DFT results

With r²SCAN, we obtain for Hf2AlC MAX phase (on the lattice of Hf2GaC) a calculated band gap of 0.00 eV.
Calculations on S2 Se2 Te2 Zr3 [Cm] with r²SCAN+rVV10 (remark: doubtful: the cell and its end members may not have kept one structure) yield an energy of mixing from Zr3S4Se2 and Zr3Te4Se2 in the Cm structure of 11.52 meV/atom.
Calculations on HP3-SiS2 (+1.6% biaxial strain in the (100) plane) with SG4 yield a calculated band gap of 3.03 eV.
With PBEsol, we obtain for Ag1 La5 [P4/mmm] (+1% biaxial strain in the (110) plane) a density of states within about 0.2 eV of the Fermi level of 1.399 states/eV per atom, an energy relative to the unstrained cell of 1.106 meV/atom and a mean in-plane stress, positive in tension of 0.475 GPa.
Calculations on Cl4 I2 In1 Na3 [P-1] with r²SCAN yield a calculated smallest direct gap of 2.557 eV.
Calculations on Ir1 Pt1 Rh1 Ti1 [Pmmm] (-1.5% uniaxial strain along [100]) with r²SCAN yield a lowest optical phonon at the zone centre (negative if imaginary) of 120.4 cm⁻¹.
With optB88-vdW, we obtain for S2 Se1 Te1 Zr2 [P3m1] a density of states within about 0.2 eV of the Fermi level of 0.267 states/eV per atom.
Calculations on Al8 Fe3 Ru1 [Immm] with PBEsol (remark: doubtful: it relaxed to a cell whose proportions differ from the given one's by over 8%) yield a volume of 12.8 Å³/atom.
With BEEF-vdW, we obtain for TiOsGa2 [F-43m] (remark: without LO-TO splitting) a top optical phonon of 235 cm-1.
With r²SCAN+D3(BJ), we obtain for Au4Se4BrCl3 [P1] a hole mass (harmonic mean over directions) of 1.522 m_e, a highest zone-centre vibration of the computed cell of 344.3 cm⁻¹ and an energy of mixing from AuSeCl and AuSeBr in the P-1 structure of 0.575 meV/atom.
Calculations on O8 Se1 Te3 [Ama2] with r²SCAN+D3(BJ) yield a density of 5.179 g/cm³, a mean distance to the nearest neighbour of 1.811 Å, a lattice constant a of 5.272 Å, a lattice constant b of 12.04 Å, a lattice constant c of 11.91 Å and a mean distance from Se to its 3 nearest neighbours of 1.735 Å.
Calculations on Cu1 Sb1 Sr1 [P-6m2] with TM yield an energy of formation of -0.66 eV/atom.
Calculations on Ca1 Mg2 Pt3 [P4/mmm] with HSE06 yield a bulk modulus of 113 GPa.
With PBE0-1/3, we obtain for Al1 B2 P3 [P3m1] (at 8 GPa) a volume of 13.4 Å³/atom.
Calculations on Cr1 Pt6 V2 W3 [C2/m] with PBEsol (remark: not the ground state) yield a volume of 14.4 Å³/atom.
Calculations on Al1 Cu1 Hf2 [Amm2] with r²SCAN yield a volume of 18.0 Å³/atom.
Calculations on monoclinic Ba2BiSbO6 with HSE06 yield a calculated band gap of 2.81 eV.
Calculations on hexagonal delafossite ScCuO2 (-1% uniaxial strain along [1-100]) with r²SCAN+D3(BJ)-ATM yield a volume of 12.5 Å³/atom. Measurements on unstrained ScCuO2 (P63/mmc) find a volume of 12.77 Å³/atom (100 K, diffraction).
Calculations on W4MoC5 [Amm2] with r²SCAN+SOC yield a density of states within about 0.2 eV of the Fermi level of 0.147 states/eV per atom.
With PBEsol, we obtain for Al5 Ga1 N6 [P3m1] (-1% uniaxial strain along [0001]) an energy relative to the unstrained cell of 1.389 meV/atom and a uniaxial stress, positive in tension of -4.093 GPa.
With MACE-MPA-0 (machine-learned potential), we obtain for Nb1 Pd2 Ta1 [P4/mmm] a lowest optical phonon at the zone centre (negative if imaginary) of 103.4 cm⁻¹.
Calculations on Cl4 Cs1 H2 K1 [I422] with PBEsol yield a bulk modulus of 15 GPa.
With r²SCAN, we obtain for Ge1 Hf1 Ni2 [P6_3/mmc] a volume of 14.0 Å³/atom.
Calculations on Ca2AsN3 [Cmc21] with PET-OMat-S (machine-learned potential) yield a shear modulus (Hill average) of 43.92 GPa, a Young's modulus (Hill average) of 114.8 GPa, a highest zone-centre vibration of the computed cell of 764.2 cm⁻¹, a Poisson's ratio (Hill average) of 0.307, a longitudinal speed of sound in a polycrystal of 6.695 km/s and a transverse speed of sound in a polycrystal of 3.530 km/s.
Calculations on B2 N1 P1 [P-4m2] with MS2 yield a volume of 8.6 Å³/atom.
With LDA, we obtain for BiSbV2O8 [P2] (+3% biaxial strain in the (100) plane) a volume of 14.7 Å³/atom.
With PBEsol, we obtain for Cu1 Hf1 Sc2 [P4/mmm] (-0.5% uniaxial strain along [001]) a lowest optical phonon at the zone centre (negative if imaginary) of 105.9 cm⁻¹.
Calculations on Ag2 Ba1 Se2 Si1 Te2 [C2] with rev-vdW-DF2 yield a hole mass (harmonic mean over directions) of 0.378 m_e.
With PBEsol0+SOC, we obtain for Ge1 N4 Sn1 Zn2 [I-4] (-0.5% uniaxial strain along [001]) a calculated band gap of 2.64 eV.
With PBEsol, we obtain for Ba3 Nb1 O9 Sn2 [P-3m1] a volume of 14.5 Å³/atom.
Calculations on Al1 P1 Si1 [P3m1] with PBEsol yield a lowest optical phonon at the zone centre (negative if imaginary) of 89.74 cm⁻¹, a mean lattice thermal conductivity at 300 K of 71.89 W/(m K), a lattice thermal conductivity across the c axis at 300 K of 74.84 W/(m K), a lattice thermal conductivity along the c axis at 300 K of 66.00 W/(m K) and a mean lattice thermal conductivity at 300 K with a single isotope of each element of 72.69 W/(m K).
Calculations on AgAt [F-43m] with HSE06 yield a calculated band gap of 1.48 eV.